When Pd8InGa2 in Immm is calculated with r2SCAN meta-GGA, the atomic volume is 15.5 Å3/atom.

When KLiRuF6 in P312 is calculated with r2SCAN shifted to the HSE06 gap, the RI at 589 nm (polarization ⊥ c) is 1.53 and the index of refraction along c at a wavelength of 589 nm is 1.51.

We ran r2SCAN meta-GGA on NbPd8 in I4/mmm and found that its unscreened plasma frequency is 4.71 eV, its square root of the mean-square Fermi velocity is 4.50 ×10⁵ m/s, its ρλ is 11.8 ×10⁻¹⁶ Ω m², its ħω_p,min is 4.36 eV, its largest principal value of ωp is 4.87 eV and its resistivity–mean free path product along the best axis is 11.4 ×10⁻¹⁶ Ω m².

When Ag3Se2 in C2/m is calculated with r2SCAN meta-GGA, the ħω_p (intraband, unscreened) is 2.95 eV, the smallest eigenvalue of the unscreened plasma frequency tensor is 2.75 eV, the lowest plasmon excitation energy is 14.03 eV, the solar absorptivity of the opaque material is 57 %, the fraction of daylight transmitted by a 10-nm-thick film is 47 % and the hyperbolic bandwidth is 0.00 eV.

We ran r2SCAN meta-GGA on Mn2ZrAl in Fm-3m and found that its perceptual lightness L* is 74, its colour parameter a* is 8, its CIE b* is 8 and its CIELAB chroma C* is 11.

We ran r2SCAN+U shifted to the HSE06 gap on NiCoO3 in P-1 and found that its n(589 nm) at 54° from the b axis is 3.52, its refractive index for 589 nm light polarised at an angle of 16° to the a-axis is 3.89 and its refractive index n for 589 nm light polarised at 5° to the c axis is 4.53.

We ran r2SCAN+rVV10 on Mn2ZrTe4 in C2/m and found that its calculated energy band gap is 0.00 eV.

When Mn4AlSiC2 in P-6m2 is calculated with r2SCAN meta-GGA, the Bader volume averaged over Mn sites is 10.1 Å^3, the Bader volume averaged over Al sites is 13.3 Å^3, the Bader volume averaged over Si sites is 15.0 Å^3 and the Bader volume averaged over C sites is 9.0 Å^3.

We ran r2SCAN meta-GGA on Y2MgSnN in P4/mmm and found that its ρ × λ (worst axis) is 19.6 ×10⁻¹⁶ Ω m².

When C6H8CoO4 (C2/c) is measured, the volume is 9.14 Å³/atom (120 K, diffraction). We ran r2SCAN+rVV10 on C6H8CoO4 in C2/c and found that its atomic volume is 8.9 Å3/atom.

When LaPd2AsP in P4/nmm is calculated with r2SCAN meta-GGA, the small-sphere absorption in water over the 400–700 nm range is 18 μm²/μm³ and the small-sphere absorption in water over the 700–1350 nm range is 8.4 μm²/μm³.

We ran r2SCAN meta-GGA on Yb3Pd4 in R-3 and found that its Fermi-level density of states is 2.14 per eV per atom.

We ran r2SCAN+U on double perovskite Ba2MnMoO6 and found that its closest Mo–O contact distance is 1.92 angstrom, its closest Mn–O contact distance is 2.18 angstrom and its closest Ba–O contact distance is 2.90 angstrom.

When LaRu3Si7 in R-3c is calculated with r2SCAN meta-GGA, the formation enthalpy is -0.51 eV per atom.

We ran HSE06 hybrid DFT on NaOsOCl4 in C2/m and found that its calculated energy band gap is 1.47 eV.

We ran r2SCAN meta-GGA on BaAg3Ga2 in P6/mmm and found that its Bader volume averaged over Ba sites is 27.1 Å^3, its Bader volume averaged over Ag sites is 22.7 Å^3 and its Bader volume averaged over Ga sites is 18.6 Å^3.

We ran r2SCAN meta-GGA on Sr2Pt4ZnAl3 in P-4m2 and found that its unscreened plasma frequency is 4.83 eV, its square root of the mean-square Fermi velocity is 6.77 ×10⁵ m/s, its ρλ is 14.7 ×10⁻¹⁶ Ω m², its ħω_p,min is 3.56 eV, its largest principal value of ωp is 5.35 eV and its resistivity–mean free path product along the best axis is 11.8 ×10⁻¹⁶ Ω m².

We ran r2SCAN meta-GGA on USbAs in P4/nmm and found that its ρ × λ (worst axis) is 268 ×10⁻¹⁶ Ω m².

When Ca2Pd2Cu4P5 in I4/mmm is calculated with r2SCAN meta-GGA, the small-sphere absorption in water over the 400–700 nm range is 12 μm²/μm³ and the small-sphere absorption in water over the 700–1350 nm range is 11 μm²/μm³.

When Sr3La3ScTe8 in R-3m is calculated with r2SCAN+rVV10, the hyperbolic bandwidth is 0.00 eV and the avg. Im ε_inter for λ from 800 to 2500 nm is 1.3.

We ran r2SCAN meta-GGA on the 119Sn Mössbauer resonance in Sr2Rh4GaSn3 in P-4m2 and found that its site-averaged isomer shift δIS (CaSnO3 or SnO2 reference) is 1.73 mm/s.

We ran r2SCAN+rVV10 on CsDy(C2O4)(SO4)·H2O in P21/c and found that its me* along b is 15 m_e, its conduction-band effective mass at 2° from the c axis is 20 m_e and its conduction-band effective mass 2° off the bc-plane normal is 36 m_e.

We ran r2SCAN meta-GGA on ZnGe14Si17 in Pm and found that its atomic volume is 21.3 Å3/atom.

We ran r2SCAN+rVV10 on C6H6O5S in P21/c and found that its convex hull distance ΔE_hull is 269 meV per atom, its atomisation energy per atom is 4.81 eV per atom and its crystallographic density Dx is 1.70 g cm⁻³.